First-principles data

| Formula | Symmetry | Case | Functional | Remark | Net magnetic moment [μB per atom] | measured |
|---|---|---|---|---|---|---|
| Ni4GeAs8 | I41/a | - | PBE | - | 0.00 | - |
| hexagonal SnIn₂CuO₆ | No. 187 | pressurized to 10 GPa | r2SCAN+rVV10 | - | 0.12 | - |
| trigonal VW₃S₇Se | No. 156 | biaxial ε∥ = +2%, (0001) plane | PBEsol | - | 0.05 | - |
| tetragonal Cu₂CeSiGe | No. 107 | biaxial ε∥ = +0.8%, (100) plane | PBEsol | - | 0.06 | - |
| orthorhombic MnScBaO₄ | No. 62 | - | r2SCAN | - | 0.00 | - |
| rhombohedral PdFe | No. 166 | - | PBE | - | 1.62 | PdFe (alloy, Fm-3m): saturation moment per atom 1.685 μB (magnetic induction) |
| orthorhombic MnLiAsO₄ | No. 62 | +1% axial strain in the [001] direction | HSE06 | not the ground state | 0.71 | - |
| trigonal V₂SSe₃ | No. 156 | ε_biax = +2% in the (0001) plane, all other strains zero | PBE+D3(BJ) | - | 0.28 | - |